monoclinic Ta6CN2 in C2/m, monoclinic
functional: SCAN
remark: doubtful: it includes the strain energy of another functional's geometry
formation energy per atom: -0.79 eV atom⁻¹

cubic Si3C5 in P-43m, cubic
functional: PET-OMat-S (machine-learned potential)
lowest Γ-point phonon frequency excluding acoustic modes (imaginary reported as negative): 376.5 cm⁻¹

cubic RuCoNi2 in F-43m, cubic, at the lattice parameters of MnCoNi2
functional: AM05
near-Fermi-level density of states (DOS, window half-width ≈ 0.2 eV): 1.801 states/eV per atom
mean Fermi velocity ⟨vF⟩: 1.476 10⁵ m/s
spin polarization near the Fermi level: 6.71 %
maximum spin magnetic moment on a single atom: 1.511 μB

InS, sheet, +2.4% uniaxial strain along a shortest lattice vector, other dimensions held
functional: DFT-HSE06
ionization potential (IP): 6.84 eV

trigonal VSn2S3Se3 in P3m1, trigonal, ε = -3.6% along [1-100], all other strain components zero
functional: PBE+D3(BJ)
near-Fermi-level density of states (DOS, window half-width ≈ 0.2 eV): 0.210 states/eV per atom
spin polarization near the Fermi level: 66.23 %
maximum spin magnetic moment on a single atom: 1.197 μB
total energy per atom referenced to zero strain: 11.29 meV atom⁻¹
uniaxial stress (+ tensile, − compressive): -4.680 GPa

trigonal WTiCN in P-3m1, trigonal, (0001) in-plane biaxial strain of -1.5%
functional: DFT-r2SCAN
Fermi-level density of states: 0.674 states/eV per atom

MnCrO4, 2D slab, at the lattice parameters of FeCrO4
functional: DFT-PBEsol
vacuum work function: 7.03 eV

orthorhombic Sc4InN5 in Immm, orthorhombic, ε_[001] = +1.2%, uniaxial
functional: DFT-r2SCAN
average electron effective mass: 0.34 m_e

CsCl-type TiCu, initially CsCl-type
functional: MACE-MPA-0 (machine-learned potential)
cell volume per atom: 14.6 Å^3/atom
lab value: TiCu (P4/mmm): volume 14.08 Å³/atom (diffraction)

tetragonal Mg2CdZnO4 in P4mm, tetragonal
functional: r²SCAN+D4
remark: doubtful: it includes the strain energy of another functional's geometry
formation energy per atom: -2.18 eV atom⁻¹

orthorhombic Zn4S2SeTe in Pmm2, orthorhombic, (010) biaxial strain, ε∥ = -3%, ε⊥ = 0
functional: TPSS
remark: doubtful
hole eff. mass (directional harmonic avg.): 0.313 m_e

Mo2S3Se in P-3m1, +3% biaxial strain in the (0001) plane
functional: DFT (LDA)
remark: doubtful: the gap is so narrow that the bands may be inverted
hole eff. mass (directional harmonic avg.): 0.627 m_e

Ti2N in R-3m
functional: PET-OMAD-S (machine-learned potential)
elastic constant C11: 310.3 GPa
elastic constant C12: 92.17 GPa
elastic constant C13: 81.70 GPa
elastic constant C33: 362.8 GPa
elastic constant C44: 3.66 GPa

h-BN-type MgO
functional: HSE06@PBE
calculated VBM–CBM gap: 4.87 eV
lab value: MgO (Fm-3m): band gap 7.83 eV

tetragonal Cr8PdSi2Sb4 in I-42m, tetragonal
functional: DFT-PBE
maximum spin magnetic moment on a single atom: 1.400 μB

LiBiZr2O6 in P4/mmm
functional: MACE-MPA-0 (machine-learned potential)
formation energy per atom: -2.52 eV atom⁻¹

rhombohedral TiZrCN in R3m, rhombohedral
functional: DFT-r2SCAN
cell parameter a: 3.170 angstrom
lattice constant c: 15.49 angstrom
volumetric mass density: 6.101 g cm⁻³
nearest-neighbor distance averaged over all atoms: 2.214 angstrom

Ti2PbC MAX phase, (0001) in-plane biaxial strain of -0.75%
functional: DFT-PBE
calculated VBM–CBM gap: 0.00 eV

orthorhombic NbWMo3 in Fmm2, orthorhombic, (001) in-plane biaxial strain of +2%
functional: revPBE
near-Fermi-level density of states (DOS, window half-width ≈ 0.2 eV): 0.533 states/eV per atom
average in-plane stress (tensile positive): 7.168 GPa

tetragonal BaTiO3 in P4mm, tetragonal, pressurized to 8 GPa
functional: DFT-PBEsol
remark: without LO-TO splitting
maximum zone-center phonon frequency (no LO-TO splitting): 506 cm⁻¹
lab value: BaTiO3 (P4mm) at ambient pressure: highest zone-centre phonon 515 cm⁻¹ (single crystal, Raman)

InGe2SbS5, sheet, +3.6% biaxial strain in its plane
functional: DFT-PBE
total energy per atom referenced to zero strain: 20.03 meV atom⁻¹
average in-plane stress σ2D (+ tensile, − compressive): 5.756 N/m

CsCl-type CsI in Pm-3m, cubic
functional: DFT-HSE06
calculated lowest direct band-gap energy E_dir: 4.774 eV
lab value: band gap 6.1 eV (300 K, Tl-activated scintillator)

monoclinic HfTi7N8 in P2/m, monoclinic, (100) in-plane biaxial strain of -1.5%
functional: PET-OMAD-S (machine-learned potential)
cell volume per atom: 9.4 Å^3/atom

A-type La2O3
functional: MACE-MPA-0+D3(BJ) (machine-learned potential)
cell volume per atom: 16.1 Å^3/atom
lab value: La2O3 (Ia-3): volume 18.62 Å³/atom (diffraction)

orthorhombic Ta2WGeSi4 in Pmm2, orthorhombic
functional: TPSS
remark: doubtful: it includes the strain energy of another functional's geometry
formation energy per atom: 0.00 eV atom⁻¹

monoclinic BaSrGa4Te8 in C2, monoclinic, ε_[001] = +1.5%, uniaxial
functional: PET-OMat-S (machine-learned potential)
cell volume per atom: 35.5 Å^3/atom

W4S3Se2Te3 in Pm, +3% biaxial strain in the (001) plane, other dimensions held
functional: rev-vdW-DF2
average in-plane stress (tensile positive): 5.625 GPa

rhombohedral SnSi4Ge5 in R3m, rhombohedral, (10-10) in-plane biaxial strain of -1%
functional: GFN1-xTB (tight binding)
near-Fermi-level density of states (DOS, window half-width ≈ 0.2 eV): 0.051 states/eV per atom
total energy per atom referenced to zero strain: 1.979 meV atom⁻¹
average in-plane stress (tensile positive): -1.306 GPa

rhombohedral MgSnAs2 in R3m, rhombohedral, ε_[0001] = -1.5%, uniaxial
functional: DFT-PBE
cell volume per atom: 28.4 Å^3/atom

tetragonal Cd2Mn3O5 in I4/mmm, tetragonal
functional: DFT-PBEsol
net magnetic moment μ: 1.48 μ_B/atom

LuOs2Si2 in I4/mmm, +1.5% biaxial strain in the (100) plane
functional: DFT-r2SCAN
near-Fermi-level density of states (DOS, window half-width ≈ 0.2 eV): 0.567 states/eV per atom
total energy per atom referenced to zero strain: 7.178 meV atom⁻¹
average in-plane stress (tensile positive): 4.593 GPa

rhombohedral In3Ga2Al2P7 in R3m, rhombohedral, (10-10) in-plane biaxial strain of +1.2%
functional: DFT (LDA)
average electron effective mass: 0.11 m_e